First-principles data

Calculations on ThPa4P5 in I4/m with r²SCAN yield a shear modulus of 66 GPa and a Young's modulus of 169 GPa.
Calculations on SrPtCd₂ in Cmcm with r²SCAN yield a magnetic moment of 0.0 μB per atom.
Calculations on RaBa₂Ac₂Sb₂Se₃ in R3m with r²SCAN+rVV10 yield a formation energy of -2.0 eV per atom.
With r²SCAN, we obtain for CsKVF7 in Pmmn a magnetic moment of 0.0 μB per atom.
Calculations on IrPt₂B₂ in P6₃/mmc with r²SCAN yield a volume of 12 Å³ per atom.
Calculations on LaRhIn in P-62m with r²SCAN yield a magnetic moment of 0.0 μB per atom.
Calculations on RbMnCl4 in R-3 with r²SCAN+U+rVV10 yield a density of 2.89 g/cm³ and an energy above competing phases of 41 meV/atom.
Calculations on rhombohedral K₂Sn₂O₃ with HSE06 yield a calculated least direct gap of 1.64 eV.
Calculations on Li₄TiS₄ in I4₁/amd with a learned potential, which relaxed it where DFT didn't yield a volume, as a learned potential alone relaxes it of 18.41 Å³ per atom, a formation energy, as a learned potential alone relaxes it of -1.368 eV per atom and an energy above rivals, as a learned potential alone relaxes it of 162 meV per atom.
Calculations on Tl7Ni2F11 in Cmmm with r²SCAN+U yield a density of 7.91 g/cm³ and an energy above competing phases of 61 meV/atom.
Calculations on VO(PO₄) in P4/n with r²SCAN+rVV10 yield a shear modulus of 49 GPa and a Young's modulus of 111 GPa.
With r²SCAN+rVV10, we obtain for CuHgSeCl in Pbam a density of 6.78 g/cm³, an energy above competing phases of 16 meV/atom and a cohesive energy of 2.69 eV/atom. When CuHgSeCl (orthorhombic) is measured, the density is 6.71 g/cm³.
With r²SCAN, we obtain for Gd₆AuBi₂ in P-62m a formation energy of -0.8 eV per atom.
Calculations on CsAgMnF6 in F-43m with r²SCAN+U yield a volume of 17 Å³ per atom.
Calculations on BaTm₂O₄ in Fd-3m with r²SCAN+rVV10 yield a formation energy of -3.7 eV per atom.
Calculations on Sr₂FeTiO₆ in R-3m (element: Fe) with PBEsol+U+V yield a mean U by linear response of 7.50 eV, a mean V to the ligands by linear response of 1.67 eV and a d share of the valence-band top by PBEsol+U+V of 0.0 %.
With r²SCAN, we obtain for Zr₂ZnSb₃ in P-4m2 a density of 7.51 g/cm³, an energy above competing phases of 3 meV/atom, a cohesive energy of 4.01 eV/atom and a states at Fermi level of 0.47 per eV per atom.
With PBE, we obtain for Be₃Al₂C₃ in P6₃/mmc a density of 2.72 g/cm³, an energy above competing phases of 92 meV/atom and a cohesive energy of 5.28 eV/atom.
Calculations on ZnCr₂O₂Cl₄ in Cm with r²SCAN+rVV10 yield a bulk modulus of 31 GPa.
With r²SCAN, we obtain for CaUF₅ in P4/mmm a largest atomic moment of 2.61 μB, a magnetisation of 0.00 T and a lead of parallel spins over the best other order of -12.7 meV per magnetic atom.
Calculations on MnPtBe in P6₃/mmc with r²SCAN yield a volume of 13 Å³ per atom.
With PBE, we obtain for KNaBe₂N₂ in Aea2 a formation energy of -0.5 eV per atom.
Calculations on La₅Pb₃I in P6₃/mcm with r²SCAN yield a volume of 34 Å³ per atom. Experiment gives it a volume of 31.68 Å³/atom (293 K, diffraction).
With r²SCAN, we obtain for LiGd₂ZnAl₂ in C2/m a shear modulus of 41.8 GPa and a Young's modulus of 102 GPa.
Calculations on LaNi₄Si₄ in Cmcm with r²SCAN yield a magnetic moment of 0.0 μB per atom.
Calculations on YMgNi4 in F-43m with r²SCAN yield a density of 6.91 g/cm³, an energy above competing phases of -41 meV/atom, a cohesive energy of 4.41 eV/atom and a states at Fermi level of 0.60 per eV per atom.
With r²SCAN, we obtain for RbRaBr3 in Pnma a density of 4.70 g/cm³, an energy above competing phases of 29 meV/atom and a cohesive energy of 3.51 eV/atom.
Calculations on Ba₆GeN₃ in P6₃/m with r²SCAN yield a density of 4.63 g/cm³, a cohesive energy of 3.60 eV/atom and a states at Fermi level of 0.036 per eV per atom.
Calculations on Ca₂Cu₃O₅ in Cmmm with r²SCAN yield a magnetic moment of 0.0 μB per atom.
Calculations on Na₂FeO₂(OH) in Cc with r²SCAN yield a volume of 12 Å³ per atom.
Calculations on KCoAu₃(CN)₆ in C2 with r²SCAN yield a density of 4.62 g/cm³ and a cohesive energy of 5.16 eV/atom. In the lab, KCo(Au(CN)2)3 (trigonal, P312) shows a density of 4.48 g/cm³ (single crystal, measured density).
With PBE, we obtain for CsCr₃Se₃ in P6₃/m a density of 5.17 g/cm³, an energy above competing phases of -87 meV/atom, a cohesive energy of 3.68 eV/atom and a states at Fermi level of 0.15 per eV per atom.